- Sn7ZnO8 in Cm: rev-vdW-DF2 CBM effective mass 0.55 m_e
- WSeTe, 2D form, under an in-plane biaxial strain of +1%: DFT (PBEsol) (remark: doubtful) electron affinity 3.98 eV
- WSSe, 2D form, +2% uniaxial strain along the shortest lattice vector: r2SCAN meta-GGA CBM effective mass 0.29 m_e
- CoBrCl, sheet: PW91 VBM depth below vacuum 6.14 eV
- PbSiAs2 in R3m: SCAN (remark: doubtful) mean carrier speed at the Fermi energy 6.998 10⁵ m/s
- tetragonal CoPtSn4 intermetallic in P4/mmm, #123: RPBE volume 22.2 Å³ per atom
- hexagonal ZnTe in P6_3mc, #186: Stillinger-Weber (force field) volume 28.4 Å³ per atom; vs lab value: volume 27.59 Å³/atom (diffraction)
- Ga2SeS in P-6m2, at 3 GPa: HSEsol theoretical minimum vertical band gap 2.031 eV
- cubic MgGe2TeO6 in Fm-3m, #225: MACE-MPA-0 (machine-learned potential) (remark: without LO-TO splitting) highest optical phonon frequency at Γ 806 cm⁻¹
- tetragonal AlSi2NbO8 in I-4m2, #119: r2SCAN meta-GGA theoretical electronic band gap 3.51 eV
- monoclinic TaSbO5 in Pm, #6: DFT (PBE) volume 14.1 Å³ per atom
- monoclinic vanadium niobium nitride V4Nb2N3 in C2/m, #12: MACE-MPA-0 (machine-learned potential) (remark: without LO-TO splitting) highest optical phonon frequency at Γ 586 cm⁻¹
- orthorhombic niobium molybdenum selenide NbMo3Se8 in Pmm2, #25, +3% [001] uniaxial strain: r2SCAN meta-GGA (remark: doubtful) average DOS within approximately ±0.4 eV of the Fermi level 0.252 states/eV per atom
- Al2SbBr in Cm: PBE+D3(BJ) theoretical minimum vertical band gap 0.542 eV
- cubic HfTaReZn intermetallic in F-43m, #216: r2SCAN meta-GGA mean carrier speed at the Fermi energy 3.327 10⁵ m/s
- chalcopyrite CuGaTe2 in I-42d, on the lattice of CuAlTe2: PET-OMAD-S (machine-learned potential) bulk elastic modulus 53 GPa; vs lab value: unstrained CuGaTe2 (chalcopyrite, I-42d): bulk modulus 44 GPa
- trigonal Te: PET-OMat-S (machine-learned potential) (remark: doubtful: it includes the strain energy of another functional's geometry) E − E(Pm-3m) -34.16 meV/atom
- hexagonal NbSeTe in P6_3mc, #186: PBE+D3(BJ) wavenumber of the lowest-lying optical phonon at the Brillouin zone centre (negative if imaginary) 19.72 cm⁻¹
- YTe in P-6m2: PET-OMAD-S (machine-learned potential) modulus of rigidity (Hill average) 41.68 GPa, Hill Young's modulus EH 102.7 GPa, C11 99.40 GPa, C12 29.60 GPa, C13 48.52 GPa, C33 140.7 GPa
- rhombohedral InBN2 in R3m, #160: DFT-LDA CBM effective mass 0.21 m_e
- rhombohedral yttrium bismuth iron oxide YBi2FeO6 in R3, #146: PET-OMat-S (machine-learned potential) modulus of rigidity (Hill average) 34.20 GPa, Hill Young's modulus EH 91.22 GPa, C11 166.6 GPa, C12 103.7 GPa, C13 48.56 GPa, C33 120.5 GPa
- monoclinic Ca2GeO4 in P2_1/c, #14, constrained to the Ca2SiO4 lattice: DFT (PBEsol) bulk elastic modulus 104 GPa
- zirconium selenide ZrSe2, 2D form, constrained to the TiSe2 lattice: DFT (PBEsol) ⟨dNN⟩ 2.634 angstrom, vertical distance between the top and bottom atoms 3.429 angstrom, ⟨d⟩ from the Zr site to its 6 NNs 2.634 angstrom
- monoclinic indium scandium nitride InSc5N6 in Cm, #8: PET-MAD-S 1.6 (machine-learned potential) volume 13.5 Å³ per atom
- rhombohedral SnLiTeSe in R3m, #160: DFT (PBE) wavenumber of the lowest-lying optical phonon at the Brillouin zone centre (negative if imaginary) 75.05 cm⁻¹
- zinc-blende SiGe: r2SCAN meta-GGA (remark: doubtful: it includes the strain energy of another functional's geometry) E − E(I-4m2) -417.7 meV/atom
- tetragonal Ge3STe2 in I4/mmm, #139: r2SCAN meta-GGA enthalpy of formation 0.01 eV atom⁻¹
- rhombohedral silver copper antimonide AgCu2Sb in R-3m, #166, P = 4.5 GPa: r2SCAN meta-GGA average DOS within approximately ±0.2 eV of the Fermi level 0.287 states/eV per atom
- Cd6S2Se3Te in P31m: DFT (PBEsol) CBM effective mass 0.07 m_e
- trigonal MnFe2 intermetallic in P-3m1, #164: PET-OMat-S (machine-learned potential) wavenumber of the lowest-lying optical phonon at the Brillouin zone centre (negative if imaginary) 104.6 cm⁻¹
- Mo2SSe3 in P-3m1, -1.6% biaxial strain in the (0001) plane: GFN1-xTB (tight binding) (remark: doubtful: it relaxed to a cell whose proportions differ from the given one's by over 8%) strain energy 5.153 meV/atom, direction-averaged in-plane stress σip (positive for tension) -2.704 GPa
- CsCl-type AlSc: optB88-vdW volume 19.2 Å³ per atom